Calculated properties

When CuZn5Ga4 (R-3m) is calculated with r2SCAN meta-GGA, the volume is 15.2 Å³/atom. We ran PET-MAD-S 1.6 (machine-learned potential) on Pt5CuP (P4/mmm) (+1.5% biaxial strain in the (001) plane) and found that its volume is 15.0 Å³/atom. We ran r2SCAN meta-GGA on MnFe5Pd2 (Pmmm, #47) (-2% biaxial strain in the (001) plane) and found that its volume is 13.2 Å³/atom. When ordered InSe0.5S0.5 (P-6m2, #187) (-1% biaxial strain in the (0001) plane) is calculated with SevenNet-l3i5+D3(BJ) (machine-learned potential), the volume is 27.7 Å³/atom. When CTe2 (Pnma, #62) is calculated with HSE06+D3, the volume is 38.0 Å³/atom. We ran DFT-LDA on Ba2CaNAs (P4/mmm, #123) and found that its volume is 26.9 Å³/atom. When RbErS2 (R-3m, #166) (at 6 GPa) is calculated with SOGGA, the volume is 23.3 Å³/atom. In the lab, RbErS2 (R-3m) at ambient pressure shows a volume of 26.67 Å³/atom (293 K, diffraction). When Be2Zn3S5 (R3m, #160) is calculated with DFT (PBEsol), the volume is 17.2 Å³/atom. We ran HSE06 hybrid DFT on GeCu2O4 (C2/c, #15) (-0.5% biaxial strain in the (110) plane) and found that its volume is 10.9 Å³/atom. We ran MACE-MPA-0 (machine-learned potential) on SrTi2HfO6 (P4/mmm, #123) and found that its volume is 11.8 Å³/atom. When BaCa2Sn (Cmcm) (-0.8% biaxial strain in the (001) plane) is calculated with r2SCAN meta-GGA, the volume is 39.8 Å³/atom. We ran optPBE-vdW on LaAgAuGa2 (P4/nmm, #129) and found that its volume is 21.8 Å³/atom. When Zr2Au4Cd3 (C2/m) is calculated with PET-MAD-S 1.6 (machine-learned potential), the volume is 19.5 Å³/atom. We ran SOGGA11 on ScIn2SiS2 (C2/c) (at 1 GPa) and found that its volume is 21.5 Å³/atom. When BaCoGa6 (P4/mmm) is calculated with SevenNet-0 (machine-learned potential), the volume is 19.7 Å³/atom. We ran PET-OMAD-S (machine-learned potential) on Hf3Pd5 (P4/mmm, #123) and found that its volume is 16.8 Å³/atom. When CsGaSe2 (C2/c, #15) is calculated with DFT (PBEsol), the volume is 33.3 Å³/atom. We ran r2SCAN+D3(BJ) on HfGeSeTe3 (Cmc21, #36) (at 4 GPa) and found that its volume is 25.7 Å³/atom. We ran DFT (PBEsol) on Co4Ni5In (P4/mmm) and found that its volume is 11.4 Å³/atom. We ran r2SCAN+rVV10 on Pb4SiC5 (R3m) and found that its volume is 17.8 Å³/atom. When KRhAu3C6N6 (P312, #149) is calculated with DFT (PBEsol), the volume is 17.4 Å³/atom. We ran r2SCAN+D3(BJ) on C5H10N2Se2 (C2/c) and found that its volume is 9.7 Å³/atom. We ran DFT-LDA on CuS2C2O6Cl6 (P-1, #2) (remark: doubtful) and found that its volume is 15.1 Å³/atom. We ran r2SCAN meta-GGA on Hf3Ta4TiSi4 (Amm2, #38) (+1% biaxial strain in the (001) plane) and found that its volume is 17.0 Å³/atom.